Calculated properties

DFT-PBEsol run on PbHgTe2 [R-3m] finished: computed bandgap energy = 0.00 eV
GW (G0W0 from PBE) run on ordered ZnSe0.5Te0.5 [P3m1, no. 156] finished: computed bandgap energy = 0.99 eV [experiment: ZnSe0.5Te0.5 (alloy, F-43m): band gap 2.3 eV]
DFT-r2SCAN run on hafnium titanium nitride HfTi6N7 [C2/m, no. 12] finished: computed bandgap energy = 0.00 eV
DFT-r2SCAN run on hafnium zirconium nitride HfZr5N6 [P2/m, no. 10], (001) biaxial strain, ε = +1.2% finished: computed bandgap energy = 0.00 eV
PBE0@PBE run on corundum-type In2O3 [R-3c, no. 167], (0001) biaxial strain, ε = +1% finished: computed bandgap energy = 2.98 eV [experiment: unstrained In2O3 (corundum type, R-3c): band gap 3.0 eV (approximate)]
DFT (LDA) run on titanium sulfide TiS2 [P-3m1, no. 164], uniaxial strain ∥ [1-100]: +2.4%, transverse dimensions constant finished: computed bandgap energy = 0.00 eV [experiment: unstrained TiS2 (C6 (CdI2 type), P-3m1): optical gap 0.7 eV (298 K, near-stoichiometric, slightly Ti-rich)]
r²SCAN+rVV10 run on SiSn [Cm] (remark: doubtful: the gap is so narrow that the bands may be crossed or inverted) finished: computed bandgap energy = 0.10 eV
DFT (LDA) run on bismuth indium tantalum selenide BiInTa2Se8 [P2, no. 3] finished: computed bandgap energy = 0.00 eV
PBE0 run on MgZn4S5 [R3m], +1.5% biaxial strain in the (0001) plane finished: computed bandgap energy = 3.89 eV
HSE06@PBE run on BN [F-43m, no. 216] finished: computed bandgap energy = 5.87 eV [experiment: band gap 6.36 eV (cubic, indirect)]
DFT-PBE run on AlGa3O6 [R3], +2% biaxial strain in the (0001) plane finished: computed bandgap energy = 2.69 eV [experiment: Al0.5Ga1.5O3 (alloy, monoclinic beta, C2/m): band gap 5.15 eV (film, XPS energy loss onset)]
DFT-PBEsol run on ordered Ba0.5Ca0.5TiO3 [Imm2, no. 44] finished: computed bandgap energy = 2.27 eV